{"formula": "tetragonal CSi9", "sg": "I-4", "xc": "PET-OMAD-S (machine-learned potential)", "polycrystalline shear modulus in the Voigt-Reuss-Hill approximation [GPa]": 65.30, "VRH Young's modulus [GPa]": 162.2, "C11 [GPa]": 176.8, "C12 [GPa]": 63.72, "C13 [GPa]": 71.84, "C33 [GPa]": 173.8}
{"formula": "cubic AlNiSb", "sg": "F-43m", "xc": "SG4", "bulk elastic modulus [GPa]": 116}
{"formula": "orthorhombic Co4La2SbAs3", "sg": "Amm2", "xc": "DFT-PBEsol", "cell volume per atom [A^3/atom]": 17.4}
{"formula": "cubic InPt4Ba", "sg": "F-43m", "xc": "DFT-r2SCAN", "ΔE_f [eV per atom]": -0.60}
{"formula": "tetragonal Cu2Sb", "sg": "P4/nmm", "xc": "DFT-r2SCAN", "cell volume per atom [A^3/atom]": 16.2, "expt.": "volume 16.28 Å³/atom (diffraction)"}
{"formula": "chalcopyrite MgGeAs2", "xc": "DFT-r2SCAN", "bulk elastic modulus [GPa]": 60}
{"formula": "Ba2MnTeO6", "sg": "Fm-3m", "xc": "DFT-HSE06", "remark": "not the ground state", "maximum local spin moment [μ_B]": 4.438, "expt.": "ordered moment 4.34 μB (for Mn, 2.1 K, neutron powder diffraction)"}
{"formula": "CaAg2In", "sg": "Fm-3m", "case": "at 4.5 GPa", "xc": "N12-SX", "calculated bandgap energy [eV]": 0.00}